Simulation summary

rhombohedral Mo8ZrHf3 [R3m, no. 160], +0.8% (0001) biaxial strain; PBEsol; lattice constant a: 5.350 Å; length of lattice vector c: 25.78 Å; ρ: 10.87 g/cm3; avg. NN distance rNN: 2.793 Å; shortest Hf–X distance (X in the first shell): 3.086 Å; first-shell Hf bond distance (max.): 3.270 Å
trigonal Si6C5Ge [P3m1, no. 156]; rev-vdW-DF2; lattice constant a: 3.060 Å; length of lattice vector c: 18.35 Å; ρ: 3.361 g/cm3; avg. NN distance rNN: 1.934 Å
orthorhombic NiCo4Si10 [Immm, no. 71], at 4 gigapascals; r2SCAN; lattice constant a: 3.737 Å; cell parameter along the b axis: 5.281 Å; length of lattice vector c: 18.70 Å; ρ: 5.176 g/cm3; avg. NN distance rNN: 2.276 Å; shortest Si–X distance (X in the first shell): 2.267 Å
monoclinic Cd2SSe [C2/m, no. 12], -1.5% (100) biaxial strain; PBE; lattice constant a: 13.32 Å; cell parameter along the b axis: 3.907 Å; length of lattice vector c: 6.826 Å; ρ: 6.380 g/cm3; avg. NN distance rNN: 2.689 Å; shortest Cd–X distance (X in the first shell): 2.676 Å
Cu2InGaO4 [C2/m]; r2SCAN; lattice constant a: 11.62 Å; cell parameter along the b axis: 3.127 Å; length of lattice vector c: 5.465 Å; ρ: 6.355 g/cm3; avg. NN distance rNN: 1.896 Å; β (conventional cell): 98.51 °
cubic Ni6Dy3Si2 [Im-3m, no. 229]; PBE; lattice constant a: 8.754 Å [experiment: a = 8.764 Å (X-ray powder diffraction)]
Er11Fe4P6 [C2/m]; PBE; lattice constant a: 17.07 Å; cell parameter along the b axis: 3.947 Å; length of lattice vector c: 13.01 Å; β (conventional cell): 104.6 °
Zr3Ti2N5 [C2/m], -1.5% biaxial strain in the (100) plane; PBE; lattice constant a: 9.974 Å; cell parameter along the b axis: 4.418 Å; length of lattice vector c: 6.954 Å; ρ: 6.653 g/cm3; avg. NN distance rNN: 2.171 Å; shortest Zr–X distance (X in the first shell): 2.209 Å
V5B2Si [I4/mcm]; PBE; lattice constant a: 5.781 Å; length of lattice vector c: 10.77 Å [experiment: a = 5.81, c = 10.79 Å (diffraction)]
tetragonal Ta3SbO10 [P4mm, no. 99], at 9 gigapascals; PBEsol; lattice constant a: 5.249 Å; length of lattice vector c: 8.923 Å; ρ: 5.570 g/cm3; avg. NN distance rNN: 1.870 Å; shortest O–X distance (X in the first shell): 1.820 Å; first-shell O bond distance (max.): 1.909 Å
La4Se3O4 [Amm2]; PBEsol; lattice constant a: 8.409 Å; cell parameter along the b axis: 4.074 Å; length of lattice vector c: 13.10 Å; ρ: 6.337 g/cm3; avg. NN distance rNN: 2.458 Å [experiment: a = 8.579 Å (single crystal, single-crystal X-ray diffraction, on the paper's own axes), density = 6.19 g/cm³ (single crystal, directly measured density)]
SnGeSe2 [R-3m], -1% biaxial strain in the (0001) plane; PBEsol; lattice constant a: 4.017 Å; length of lattice vector c: 20.18 Å; ρ: 6.170 g/cm3; avg. NN distance rNN: 2.830 Å; shortest Sn–X distance (X in the first shell): 2.940 Å; first-shell Sn bond distance (max.): 2.940 Å